DFT results

Within MACE-MPA-0 (machine-learned potential), HgTe (P6422) (remark: without LO-TO splitting) is found to have a highest zone-center phonon frequency of 124 cm⁻¹. Experiment gives HgTe (zinc blende, F-43m) a highest zone-centre phonon of 116 cm⁻¹ (film, 1.5 K, resonant Raman scattering).
Within DFT-PBE, wurtzite indium monoantimonide (+2.4% biaxial strain in the (11-20) plane) (remark: without LO-TO splitting) is found to have a highest zone-center phonon frequency of 163 cm⁻¹. Experimentally, unstrained InSb (zincblende, F-43m) has a highest zone-centre phonon of 179.6 cm⁻¹ (300 K, polarized micro-Raman).
CuInO (Aem2) was studied in SevenNet-0 (machine-learned potential) (remark: without LO-TO splitting), where its highest zone-center phonon frequency equals 674 cm⁻¹.
Within DFT-PBE, a nanosheet of ordered GeS<sub>0.5</sub>Se<sub>0.5</sub> (+2% biaxial strain in its plane) (remark: without LO-TO splitting) is found to have a highest zone-center phonon frequency of 317 cm⁻¹.
L12 Pt<sub>3</sub>Ti was studied in DFT-PBEsol (remark: without LO-TO splitting), where its highest zone-center phonon frequency equals 178 cm⁻¹.
wurtzite ZnS (P63mc) (-2% biaxial strain in the (0001) plane) was studied in PET-MAD-S 1.6 (machine-learned potential) (remark: without LO-TO splitting), where its highest zone-center phonon frequency equals 344 cm⁻¹. When unstrained ZnS (F-43m) is measured, the highest zone-centre phonon is 278 cm⁻¹ (at 16 K, by Raman scattering).
Within DFT-PBE, elemental silicon (Si) (C2/m) (+1.6% biaxial strain in the (001) plane) (remark: without LO-TO splitting) is found to have a highest zone-center phonon frequency of 518 cm⁻¹. When unstrained Si (Fd-3m) is measured, the highest zone-centre phonon is 520 cm⁻¹ (Raman scattering).
Sn<sub>3</sub>N<sub>2</sub>P<sub>2</sub> (P2<sub>1</sub>/m) was studied in PET-OMat-S (machine-learned potential) (remark: without LO-TO splitting), where its highest zone-center phonon frequency equals 719 cm⁻¹.
AgO<sub>4</sub>I (I-42m) (-1% biaxial strain in the (001) plane) was studied in PBE+D3(BJ) (remark: without LO-TO splitting), where its highest zone-center phonon frequency equals 765 cm⁻¹.
wurtzite aluminium arsenide (P6<sub>3</sub>mc) (on the lattice of GaAs) was studied in GFN1-xTB (tight binding) (remark: without LO-TO splitting), where its highest zone-center phonon frequency equals 294 cm⁻¹. When unstrained AlAs (zinc blende, F-43m) is measured, the highest zone-centre phonon is 363 cm⁻¹ (Raman).
Within MACE-MPA-0 (machine-learned potential), Ni<sub>5</sub>Fe<sub>3</sub> (Pm) (remark: without LO-TO splitting) is found to have a highest zone-center phonon frequency of 271 cm⁻¹.
PtRb<sub>2</sub>Ge<sub>2</sub> (P-3m1) was studied in DFT (LDA) (remark: without LO-TO splitting), where its highest zone-center phonon frequency equals 405 cm⁻¹.